CsRb$_2$BiF$_6$ [R3], +0.5% biaxial strain parallel to (0001) | PBEsol | lowest optical phonon at the zone centre (negative if imaginary) 59.73 cm⁻¹ | mean electronic relative permittivity 2.271 | long-wavelength refractive index (mean over directions) 1.507 | birefringence (extraordinary less ordinary index) -0.017
La$_3$GeTe$_2$ [P-3m1] | PBEsol | lowest optical phonon at the zone centre (negative if imaginary) 70.21 cm⁻¹ | resistivity from phonons at 300 K (in the basal plane) 32.94 μΩ cm | resistivity from phonons at 300 K (along c) 30.72 μΩ cm | electron-phonon coupling constant λ 0.255 | electrons' mean free path at 300 K 8.586 nm
Ba2Sb [I4/mmm], -1.5% uniaxial strain along [110] | PBEsol | lowest optical phonon at the zone centre (negative if imaginary) 11.25 cm⁻¹
Mg$_3$Y$_2$La [P4/mmm] | HSE06 | lowest optical phonon at the zone centre (negative if imaginary) 65.70 cm⁻¹
BaMg$_2$AuZn [I4mm] | PET-MAD-S 1.6 (machine-learned potential) | lowest optical phonon at the zone centre (negative if imaginary) 71.90 cm⁻¹
Lu2ZnTiO6 [R-3] | r²SCAN+D3(BJ)-ATM | lowest optical phonon at the zone centre (negative if imaginary) 106.3 cm⁻¹ | mean electronic relative permittivity 4.795 | long-wavelength refractive index (mean over directions) 2.190 | birefringence (extraordinary less ordinary index) 0.017
SrMgPd2Zn2 [P-3m1] | HSE06 | lowest optical phonon at the zone centre (negative if imaginary) 52.87 cm⁻¹
Al$_2$SiTe [I-42d] | PET-OMAD-S (machine-learned potential) | lowest optical phonon at the zone centre (negative if imaginary) 69.18 cm⁻¹ | mean lattice thermal conductivity at 300 K 12.97 W/(m K) | lattice thermal conductivity across the c axis at 300 K 13.25 W/(m K) | lattice thermal conductivity along the c axis at 300 K 12.42 W/(m K) | mean lattice thermal conductivity at 300 K with a single isotope of each element 13.46 W/(m K)
ZrTaNb [P3m1] | PET-OMat-S (machine-learned potential) | lowest optical phonon at the zone centre (negative if imaginary) 112.6 cm⁻¹
TaMo$_4$ [R-3m] | HSE06 | lowest optical phonon at the zone centre (negative if imaginary) 185.0 cm⁻¹
ZnSc2SeTe3 [P1] | PBEsol | lowest optical phonon at the zone centre (negative if imaginary) 38.22 cm⁻¹ | mean electronic relative permittivity 8.106 | long-wavelength refractive index (mean over directions) 2.847
paratellurite (TeO$_2$), (110) biaxial strain, ε$_∥$ = -3%, ε$_⊥$ = 0 | r2SCAN | lowest optical phonon at the zone centre (negative if imaginary) 61.58 cm⁻¹ | mean electronic relative permittivity 5.322 | long-wavelength refractive index (mean over directions) 2.307 [experimental value: unstrained TeO2 (P41212): refractive index = 2.35; unstrained TeO2 (alpha, tetragonal paratellurite, P41212): electronic permittivity = 5.38 (single crystal, along c, 300 K, FT-IR reflectance)]
In$_4$AlN$_2$As$_3$ [R3m] | r2SCAN | lowest optical phonon at the zone centre (negative if imaginary) 31.12 cm⁻¹
PdPtAuCu$_2$ [Cm], under 10 GPa pressure | r2SCAN | lowest optical phonon at the zone centre (negative if imaginary) 105.9 cm⁻¹
ordered Cs$_{0.5}$K$_{0.5}$Br [R-3m], under 3 GPa pressure | PET-MAD-S 1.6 (machine-learned potential) | lowest optical phonon at the zone centre (negative if imaginary) 78.95 cm⁻¹
Cd$_2$HfZn$_3$ [P4/mmm] | PBEsol | lowest optical phonon at the zone centre (negative if imaginary) 61.30 cm⁻¹
arsenopyrite-type FeAsTe, -1% uniaxial deformation along [010] | r2SCAN | lowest optical phonon at the zone centre (negative if imaginary) 103.3 cm⁻¹
RuCo$_2$Ga [Fm-3m], lattice fixed to that of FeCo$_2$Ga | SOGGA | lowest optical phonon at the zone centre (negative if imaginary) 220.4 cm⁻¹
Ta$_2$NbAsB$_2$ [Amm2], lattice fixed to that of Ta$_2$NbAsP$_2$ | PBEsol | lowest optical phonon at the zone centre (negative if imaginary) 77.99 cm⁻¹
Lu$_2$InS [R-3m] | PET-OMat-S (machine-learned potential) | lowest optical phonon at the zone centre (negative if imaginary) 81.78 cm⁻¹
AuGaSe2 [P42/m], +2% biaxial strain in the (110) plane | PET-OMat-S (machine-learned potential) | lowest optical phonon at the zone centre (negative if imaginary) 40.34 cm⁻¹
ScHAt2 [P63/mmc] | rVV10 | lowest optical phonon at the zone centre (negative if imaginary) 12.61 cm⁻¹
CdZn4S2Te3 [R3m], -0.8% biaxial strain in the (10-10) plane | r2SCAN | lowest optical phonon at the zone centre (negative if imaginary) 27.75 cm⁻¹
Ag2CdSiS4 [Pmn21] | r²SCAN+D4 | lowest optical phonon at the zone centre (negative if imaginary) 30.50 cm⁻¹ | mean electronic relative permittivity 5.800 | long-wavelength refractive index (mean over directions) 2.408